Simulation summary

With DFT (r2SCAN), we obtain for B<sub>3</sub>N<sub>2</sub>P (space group Imm2) (-1.5% (100) biaxial strain) a lowest optical phonon frequency at Γ (imaginary shown as negative) of 381.7 cm⁻¹, an isotropic average of the lattice thermal conductivity tensor at 300 K of 187.2 W/m·K and a mean phonon thermal conductivity κ<sub>ph</sub> at 300 K, excluding phonon-isotope scattering of 211.0 W/m·K.
Calculations on Mg<sub>6</sub>S<sub>3</sub>OSe<sub>2</sub> (space group P1) with DFT-PBEsol yield a volume of 21.3 Å^3/atom.
With hybrid DFT (HSE06), we obtain for LuPtP (space group P-6m2) a volume of 18.3 Å^3/atom.
Calculations on Fe<sub>3</sub>GaSi<sub>2</sub> (space group P6/mmm) (+1.6% (0001) biaxial strain, out-of-plane dimension fixed) with PET-OMat-S (machine-learned potential) yield a highest Γ-point phonon frequency of the simulation cell of 428.5 cm⁻¹, an E(ε) − E(0) of 9.535 meV atom⁻¹ and an average in-plane stress (tensile positive) of 6.604 GPa.
Experimentally, unstrained ZnAl2O4 (Fd-3m) has a volume of 9.46 Å³/atom (diffraction). Calculations on ZnAl2O4 spinel (space group Fd-3m) (-2% biaxial strain in the (110) plane) with MS-PBEl yield a volume of 9.4 Å^3/atom.
Calculations on Sc<sub>6</sub>AgAuIn<sub>4</sub> (space group I4/mmm) with SG4 yield a volume of 20.9 Å^3/atom.
With DFT (r2SCAN), we obtain for SrCaNI (space group P-3m1) (-1.5% (0001) biaxial strain, out-of-plane dimension fixed) an average nearest-neighbor distance of 2.733 Å, a minimum first-shell coordination distance d<sub>min</sub> of Sr of 2.596 Å and a distance from Sr to its farthest first-shell neighbor of 2.596 Å.
Calculations on Ti4C3 (space group C2/m) with DFT (r2SCAN) yield a λ<sub>ep</sub> of 0.339 and an electron mean free path λ (300 K) of 6.907 nm.
With EAM (force field), we obtain for WNi2 (space group P6/mmm) a bulk modulus B<sub>0</sub> of 174 GPa.
With r²SCAN+rVV10, we obtain for WCo (space group Pmma) a volume of 12.7 Å^3/atom.
Calculations on chalcopyrite magnesium germanium arsenide with DFT (r2SCAN) (remark: doubtful) yield an average electronic part of the relative permittivity of 10.01 and a static refractive index n(0) averaged over directions of 3.164.
Experimentally, Mn3Si (DO3, Fm-3m) has an ordered moment of 1.7 μB (for Mn, B site, neutron diffraction). Calculations on Mn3Si (space group P63/mmc) with vdW-DF2 (remark: not the ground state) yield an average DOS within approximately ±0.2 eV of the Fermi level of 1.276 states/eV per atom, a degree of spin polarisation around E<sub>F</sub> of 40.21 % and a maximum local spin moment of 1.487 Bohr magnetons.
With DFT-PBEsol, we obtain for BaMg<sub>2</sub>P<sub>2</sub>O<sub>8</sub> (space group R-3) an elastic stiffness coefficient c<sub>13</sub> of 37.10 GPa, an elastic stiffness coefficient c<sub>33</sub> of 69.36 GPa, an elastic stiffness coefficient c<sub>44</sub> of 46.52 GPa, a Poisson's ratio (Voigt–Reuss–Hill average) of 0.212, a longitudinal sound speed in the polycrystalline material of 5.959 km/s and a polycrystalline transverse sound velocity of 3.604 km/s.
With PBEsol+DMFT, we obtain for Co3AsTe4 (space group I-42m) a largest paramagnetic-state d-shell local moment at long times of 1.621 Bohr magnetons, a largest instantaneous d-electron local moment of 1.866 Bohr magnetons and a quasiparticle mass renormalization of 5.278.
With DFT-PBEsol, we obtain for Pt<sub>2</sub>Cu<sub>3</sub> (space group C2/m) a formation enthalpy of -0.10 eV per atom.
Calculations on InAl3SbAs3 (space group P3m1) with PET-MAD-S 1.6 (machine-learned potential) yield a volume of 25.8 Å^3/atom.
Calculations on NiCoGa2 (space group P4/mmm) with OFR2 yield an average DOS within approximately ±0.2 eV of the Fermi level of 0.466 states/eV per atom and an average Fermi velocity of 4.374 10⁵ m/s.
Calculations on ZrNi<sub>2</sub>Si<sub>2</sub> (space group I4/mmm) (-1.2% (001) biaxial strain) with hybrid DFT (HSE06) yield a theoretical bandgap energy of 0.00 eV.
Calculations on MgYAu<sub>2</sub>Hg<sub>2</sub> (space group P-3m1) (using the MgYAu<sub>2</sub>Zn<sub>2</sub> cell parameters) with hybrid DFT (HSE06) yield a theoretical bandgap energy of 0.00 eV.
With HSEsol, we obtain for LaPdIn<sub>2</sub>Si (space group Imm2) an average DOS within approximately ±0.2 eV of the Fermi level of 0.191 states/eV per atom.
With HISS, we obtain for Sr<sub>2</sub>CN<sub>2</sub>F<sub>2</sub> (space group P-3m1) a lowest optical phonon frequency at Γ (imaginary shown as negative) of 74.23 cm⁻¹.
Calculations on TiWCu (space group I4mm) with hybrid DFT (HSE06) yield a lowest optical phonon frequency at Γ (imaginary shown as negative) of 174.2 cm⁻¹.
With vdW-DF-cx+U, we obtain for LiFeSn<sub>2</sub>O<sub>6</sub> (space group R3) (remark: not the ground state) a net magnetization of 0.50 μB per atom.
With PET-OMat-S (machine-learned potential), we obtain for ZrTa<sub>2</sub>C (space group Cmmm) (remark: doubtful: the cell is unstable against strain in DFT) a bulk modulus B<sub>0</sub> of 188 GPa.
Calculations on CdIn<sub>2</sub>GeSb<sub>4</sub> (space group I-42m) with PET-OMat-S+D3(BJ) (machine-learned potential) yield a G<sub>H</sub> of 14.76 GPa, a polycrystalline Young's modulus (Hill) of 39.73 GPa, an elastic stiffness coefficient c<sub>11</sub> of 55.89 GPa, an elastic stiffness coefficient c<sub>12</sub> of 38.17 GPa, an elastic stiffness coefficient c<sub>13</sub> of 36.88 GPa and an elastic stiffness coefficient c<sub>33</sub> of 52.47 GPa.
Experiment gives unstrained MnAlGe (Cu2Sb type, P4/nmm) a saturation moment per atom of 0.567 μB. Calculations on C38-type manganese aluminum germanide (-2% [001] uniaxial strain) with PBEsol+SOC yield a net magnetization of 0.67 μB per atom.
Calculations on Rb<sub>2</sub>SBr<sub>6</sub> (space group Fm-3m) with DFT-PBEsol (remark: without LO-TO splitting) yield a top zone-centre optical mode of 312 cm⁻¹.
Calculations on CdMg2STe2 (space group C222) with SOGGA yield an electron band mass of 0.12 m_e.
Measurements on unstrained BP (F-43m) find a volume of 11.77 Å³/atom (diffraction). With DFT (r2SCAN), we obtain for wurtzite BP (space group P63mc) (+2.25% biaxial strain in the (11-20) plane) a volume of 12.2 Å^3/atom.
With DFT-PBEsol, we obtain for Mg<sub>2</sub>ZnO<sub>3</sub> (space group C2/c) a lowest optical phonon frequency at Γ (imaginary shown as negative) of 155.7 cm⁻¹, an isotropic average of the lattice thermal conductivity tensor at 300 K of 11.87 W/m·K and a mean phonon thermal conductivity κ<sub>ph</sub> at 300 K, excluding phonon-isotope scattering of 12.07 W/m·K.
With PET-OMAD-S (machine-learned potential), we obtain for Ca<sub>4</sub>O<sub>3</sub>F<sub>2</sub> (space group C2/m) a G<sub>H</sub> of 44.12 GPa, a polycrystalline Young's modulus (Hill) of 112.0 GPa, a Poisson's ratio (Voigt–Reuss–Hill average) of 0.269, a longitudinal sound speed in the polycrystalline material of 6.797 km/s, a polycrystalline transverse sound velocity of 3.820 km/s and a Debye temperature from elastic constants of 512.8 K.
Calculations on AgHfPO<sub>5</sub> (space group C2/c) with DFT (LDA) yield a theoretical direct gap E<sub>g</sub>,dir of 2.824 eV.